Computed values

Ag₂CaP₂ (I4/mmm), neutral vacancy on the phosphorus sublattice, 25-atom supercell, elemental reference states
functional: PET-MAD-S 1.6 (machine-learned potential)
defect formation energy: 0.57 eV

Hf9Ta3In10 (C2/m)
functional: SevenNet-0 (machine-learned potential)
G_Hill: 31.58 GPa
VRH Young's modulus: 86.61 GPa
highest zone-center phonon frequency of the computed cell: 185.2 cm⁻¹
energy of mixing ΔE_mix (reference states: Ta₆In₅ and Hf₆In₅, both in space group P63/mmc): -12.72 meV atom⁻¹

InTe (P6̄m2), free-standing 2D crystal, layer count 3
functional: PBE+D3(BJ)
theoretical smallest valence-to-conduction band gap at the same k-point: 0.824 eV
measured: InTe (P63/mmc): band gap = 1.8 eV (film, 2 layers, scanning tunnelling spectroscopy)

Ta₂O₅ (Cmmm), (010) surface plane, t_film = 6.6 Å
functional: DFT (PBE)
mean distance to the closest neighbouring atom: 1.939 angstrom
height difference between the highest and lowest nuclei in the film: 4.551 angstrom
shortest interatomic contact: 1.893 angstrom